Computed values

The point defect W_Ta in TaPbSe2 [P-6m2] (25% W doping) was studied in r²SCAN (remark: doubtful), where its density of states within about 0.4 eV of the Fermi level equals 0.232 states/eV per atom.
Within GFN1-xTB (tight binding), the point defect Sb_Ge (next to 1 C) in Ge2SiC [P3m1] (1 out of 18) is found to have a density of states within about 0.4 eV of the Fermi level of 0.205 states/eV per atom.
Within WC, HfTiGe2Si2 [F222] is found to have a density of states within about 0.4 eV of the Fermi level of 0.335 states/eV per atom.
Within LDA, the point defect Al_Sn (next to 4 Sn) in ordered Sn0.5Ge0.3Si0.2 [Cm] (1 out of 15) is found to have a density of states within about 0.4 eV of the Fermi level of 0.110 states/eV per atom.
PdSe2 [Pa-3] was studied in PBE, where its density of states within about 0.4 eV of the Fermi level equals 0.570 states/eV per atom.
The point defect Mo_Zr⁰ in ZrMoS4 [P-6m2] (cell size N_atoms = 24) was studied in PBE+D3(BJ), where its density of states within about 0.4 eV of the Fermi level equals 0.324 states/eV per atom.
Within PBE, the point defect Ti_V in ScVSi2S2 [P4mm] (1 out of 4) is found to have a density of states within about 0.4 eV of the Fermi level of 0.412 states/eV per atom.
Within PBE, the point defect Ga_Be⁰ in Be2GaTi3 [P-3m1] (cell size N_atoms = 36) is found to have a density of states within about 0.4 eV of the Fermi level of 0.733 states/eV per atom.
A neutral S vacancy in Pd4S [P-421c] (40-atom cell) was studied in PBEsol, where its density of states within about 0.4 eV of the Fermi level equals 0.718 states/eV per atom.
Within r²SCAN, a neutral Si vacancy (site 4 of 5) in SnGeCSi5 [P1] (32-atom cell) is found to have a density of states within about 0.4 eV of the Fermi level of 0.154 states/eV per atom.
Within PBEsol, MnRhAs [P-62m] is found to have a density of states within about 0.4 eV of the Fermi level of 0.522 states/eV per atom, a spin polarisation near the Fermi level of -53.29 % and a largest spin moment on one atom of 3.247 μB. In the lab, it shows an ordered moment of 3.55 μB (hexagonal Fe2P-type, for Mn, 6 K, neutron diffraction).
Within PBEsol, a neutral Al-on-Ti antisite in Ti2NbMoAl12 [Pmmm] (32-atom cell) is found to have a density of states within about 0.4 eV of the Fermi level of 0.338 states/eV per atom.